Calculated properties

DFT (PBEsol) predicts that Ga2B6N5P3 (P3m1) has a volume per atom of 9.4 Å³ per atom.

rVV10 gives trigonal BS (P-3m1, no. 164) (remark: without LO-TO splitting) a highest phonon wavenumber at q = 0 (without LO–TO splitting) of 1012 1/cm. Measurements on BS (rhombohedral, gamma-GaS type, R-3m) find a highest zone-centre phonon of 1047 cm⁻¹ (powder, 300 K, Raman spectroscopy).

rev-vdW-DF2 predicts that tetragonal AgBO2 (I-42d, no. 122) has a calculated band gap of 1.25 eV.

hybrid DFT (HSE06) gives tetragonal intermetallic TiAuIn2 (P4/mmm, no. 123) (uniaxial strain ε = -3.6% along [001]) a volume per atom of 18.9 Å³ per atom.